crystal & space group & system & theory & remark & result & measured \\
\hline
Au$_2$CdMg$_3$Pd$_6$ & #107 & on the lattice of Pd6Au2Zn3Cd & SevenNet-0 (machine-learned potential) & doubtful: it relaxed to a cell whose proportions differ from the given one's by over 8% & frequency of the lowest Γ-point optical mode (negative values denote imaginary frequencies) 47.91 cm-1 & - \\
GeO$_8$Pb$_2$Si & #12 & on the lattice of Sn2GeSiO8 & DFT-r2SCAN & - & directionally averaged long-wavelength refractive index 2.202 & - \\
CdHg$_2$S$_4$Zn & #8 & -0.5% uniaxial strain along [100] & DFT-HSE06 & - & computed direct gap E$_g$,dir 1.337 eV; E$_{strained}$ − E$_{unstrained}$ 0.146 meV atom⁻¹; longitudinal stress in uniaxial tension (+) or compression (−) -0.382 GPa & - \\
AsB$_2$GaN$_2$ & #156 & - & DFT (LDA) & - & N(E) within ~0.4 eV of E$_F$ 0.133 states/eV per atom & - \\
Mg6IrCu2 & P-3m1 & - & AM05 & - & N(E) within ~0.2 eV of E$_F$ 0.376 states/eV per atom & - \\
Cu$_4$PbSe$_6$Sn & #8 & - & DFT-PBEsol & - & B$_0$ 63 GPa & - \\
ordered Sn$_{0.25}$Si$_{0.5}$Ge$_{0.25}$ & #8 & - & DFT-HSE06 & - & ΔH$_f$ 0.10 eV per atom & - \\
C$_2$SiZr & #31 & - & DFT-HSE06 & doubtful: it includes the strain energy of another functional's geometry & ΔH$_f$ -0.23 eV per atom & - \\
AsLuOZn & #129 & - & DFT-PBEsol & - & ΔH$_f$ -1.78 eV per atom & - \\
Si$_2$Y$_3$ & #127 & on the lattice of Sc3Si2 & DFT-r2SCAN & - & N(E) within ~0.2 eV of E$_F$ 0.728 states/eV per atom & - \\
MgPb$_2$SSe$_2$ & #44 & +1.5% uniaxial strain along [100], other dimensions held & DFT-r2SCAN & - & frequency of the lowest Γ-point optical mode (negative values denote imaginary frequencies) -32.92 cm-1; average high-frequency dielectric constant 11.10; directionally averaged long-wavelength refractive index 3.332 & - \\
B$_2$CuLaRu & #119 & - & HSE12s & - & B$_0$ 132 GPa & - \\
ZrWIr6 & P-6m2 & - & DFT-HSE06 & without LO-TO splitting & top zone-centre optical mode 247 cm-1 & - \\
HgMgP$_4$Pb$_2$ & #82 & - & DFT-r2SCAN & doubtful: two programs disagree under PBEsol & average lattice thermal conductivity at room temperature 3.838 W/m-K; phonon thermal conductivity perpendicular to the c-axis at room temperature 3.876 W/m-K; isotropic average of the lattice thermal conductivity tensor at room temperature in the absence of isotopic disorder 3.862 W/m-K & - \\
LiTiIrSi & F-43m & - & DFT-r2SCAN & - & static dielectric constant κ 28.5 & - \\
xenotime O$_4$PY & #141 & - & DFT (LDA) & - & computed band-gap energy 6.02 eV & optical gap 8.55 eV (powder, 7 K, exciton peak in VUV luminescence excitation spectrum) \\